DFT results

With DFT-PBEsol, we obtain for intermetallic NiFe (R-3m) an electronic density of states near the Fermi level (within about 0.2 eV) of 0.921 states/eV per atom, a mean magnitude of the group velocity on the Fermi surface of 3.399 10⁵ m/s, an electron spin polarization in an energy window around EF of -61.78 % and a max. atomic spin moment ms of 2.544 μ_B. Measurements on NiFe (alloy, Fm-3m) find an ordered moment of 2.6 μB (for Fe, neutron diffuse scattering).
Calculations on magnesium lanthanum oxide (MgLa2O4) (I4/mmm) ((001)-plane biaxial strain: -0.8%) with DFT-PBE (remark: doubtful) yield a hole effective mass mh* harmonically averaged over directions of 1.512 m_0.
With DFT-r2SCAN, we obtain for intermetallic BaGd (Pm-3m) ((001)-plane biaxial strain: +1%) a mean magnitude of the group velocity on the Fermi surface of 3.965 10⁵ m/s and a max. atomic spin moment ms of 7.046 μ_B.
Calculations on a 2D sheet of BiSbSTe2 with DFT-PBEsol yield a conduction band minimum below the vacuum level of 4.43 eV.
Calculations on SiAs2O7 (P63/m) with revTPSS yield a calculated energy gap of 3.40 eV.
Calculations on scandium lanthanum aluminum oxide (ScLaAl2O6) (P-3m1) with DFT-PBEsol yield a hole effective mass mh* harmonically averaged over directions of 1.666 m_0.
Calculations on WHfCAl (R3m) with MACE-MPA-0 (machine-learned potential) yield an atomic volume of 15.0 A^3/atom.
With MACE-MPA-0 (machine-learned potential), we obtain for Hf2Pt2SSe7 (P3m1) (remark: doubtful: it includes the strain energy of another functional's geometry) a formation enthalpy of -0.88 eV/atom.
With DFT-PBEsol, we obtain for B19 TiPt (Pmma) (on the lattice of MoPt) an electronic density of states near the Fermi level (within about 0.2 eV) of 0.986 states/eV per atom, a mean magnitude of the group velocity on the Fermi surface of 3.349 10⁵ m/s, a directionally averaged bare plasma frequency of 5.066 eV and a bulk resistivity × MFP, directional mean of 8.468 10⁻¹⁶ Ω m².
Calculations on In4TeSe2S (P3m1) with DFT (LDA) yield a formation enthalpy of -0.44 eV/atom.
With rev-vdW-DF2, we obtain for Ti2PtSe2Te4 (P3m1) an electronic density of states near the Fermi level (within about 0.2 eV) of 0.507 states/eV per atom.
With DFT-PBEsol, we obtain for a 2D sheet of Y2CNIBr an electronic density of states near the Fermi level (within about 0.2 eV) of 0.180 states/eV per atom.